Computed values

[DFT-r2SCAN] Ti3O [R-3c], no spin: volume = 13.6 Å³ per atom [experiment: Ti3O (P-31c): volume = 13.72 Å³/atom (diffraction)]
[r2SCAN, with independent particles] TmCu4Ag [F-43m], gap: HSE06, wavelength: 225, period: 100, width: 30, height: 150: film's refractive index n at 225 nm = 1.66, film's extinction coefficient k at 225 nm = 1.87
[r2SCAN+U, with HSE06's ε∞] Sr2NiWO6 [I4/m]: static permittivity = 19.2 [experiment: Sr(Ni0.5W0.5)O3 (alloy, I4/m): static permittivity = 18.3 (ceramic, at 8.4 GHz)]
[r2SCAN+rVV10] BaBi2O6 [P-31m]: density = 6.98 g/cm³, energy above competing phases = 8 meV/atom, cohesive energy = 4.26 eV/atom
[DFT-r2SCAN] L21 Co2NbAl: density = 7.55 g/cm³, energy above competing phases = -123 meV/atom, cohesive energy = 5.33 eV/atom, states at Fermi level = 0.20 per eV per atom
[DFT-r2SCAN] Ag6Si2O7(010) slab [P2/c]: surface energy = 0.40 J/m²
[Boltzmann equation in r2SCAN] Cu2MgSiS4 [Pmn2_1]: share of the lattice thermal conductivity that is tunnelling between modes at 300 K by the Boltzmann equation in r2SCAN = 3.66 %, ratio of the best direction's lattice thermal conductivity to the worst's at 300 K by the Boltzmann equation in r2SCAN = 1.30, lattice thermal conductivity in its worst direction at 300 K by the Boltzmann equation in r2SCAN = 4.15 W/(m K), mean width of the phonons, as a share of their frequency, at 300 K by the Boltzmann equation in r2SCAN = 2.69 %, mean lattice thermal conductivity at 300 K by the Boltzmann equation in r2SCAN = 4.84 W/(m K)
[DFT-r2SCAN] CsHgIn6 [R-3m]: volume = 33.2 Å³ per atom
[DFT-HSE06] ordered Cd0.2Zn0.8S [P3m1]: calculated band gap = 2.57 eV [experiment: Cd0.2Zn0.8S (alloy, F-43m): band gap = 3.25 eV (film, 190 nm, optical absorption)]
[DFT-PBEsol] Y2AlGe3 [Pnma]: density = 5.73 g/cm³, energy above competing phases = 1 meV/atom, states at Fermi level = 0.42 per eV per atom
[DFT-r2SCAN] Cu3Cr4Te8 [Imm2]: net moment = 0.76 μB per atom
[DFT-HSE06] ullmannite-type BiIrS: calculated least direct gap = 1.76 eV, calculated band gap with spin-orbit coupling = 1.21 eV
[r2SCAN+rVV10] Ba2CuSn3 [Fmmm]: density = 5.97 g/cm³, energy above competing phases = 8 meV/atom, cohesive energy = 3.81 eV/atom, states at Fermi level = 0.21 per eV per atom
[DFT-HSE06] CdMnAl4S8 [P-4]: calculated least direct gap = 4.07 eV, calculated band gap with spin-orbit coupling = 4.01 eV
[HSE06+D3] ZrGeO3 [R-3]: energy of formation = -2.42 eV per atom
[DFT-r2SCAN] ZrFe3Si2 [P6/mmm], no spin: energy of formation = -0.26 eV per atom
[Boltzmann equation in r2SCAN+U] Ca2VO3 [P-3m1]: share of the lattice thermal conductivity that is tunnelling between modes at 300 K by the Boltzmann equation in r2SCAN+U = 1.00 %, mean width of the phonons, as a share of their frequency, at 300 K by the Boltzmann equation in r2SCAN+U = 0.80 %
[DFT-r2SCAN] Sc2Zr3Ge4 [Pnma] (remark: the magnetic order is undecided): net moment = 0.13 μB per atom
[anisotropic Eliashberg theory in r2SCAN] V5Ga2C3 [R-3m]: superconducting temperature by anisotropic Eliashberg theory in r2SCAN, with any correction for spin-orbit coupling = 0.0 K
[DFT-r2SCAN] Ta5Ga3(100) slab [I4/mcm]: surface energy = 2.73 J/m²
[DFT-r2SCAN] CuHgInTe3 [Cm]: volume = 32.0 Å³ per atom
[r2SCAN+U] NiSeO4 [Cmcm]: free path beyond which half of the heat is carried at 300 K by the Boltzmann equation in r2SCAN+U = 38.4 nm, share of the heat-carrying phonons' scattering that is by four-phonon collisions at 300 K by the Boltzmann equation in r2SCAN+U = 4.2 %
[DFT-r2SCAN] Ag2CrO2 [P-3m1]: largest atomic moment = 2.30 μB, magnetisation = 0.49 T, size of the spin polarisation at Fermi level = 84 %, lead of parallel spins over the best other order = 5 meV per magnetic atom
[r2SCAN+rVV10] beta-AuSe: free path beyond which half of the heat is carried at 300 K by the Boltzmann equation in r2SCAN = 33.0 nm, share of the heat-carrying phonons' scattering that is by four-phonon collisions at 300 K by the Boltzmann equation in r2SCAN = 12.0 %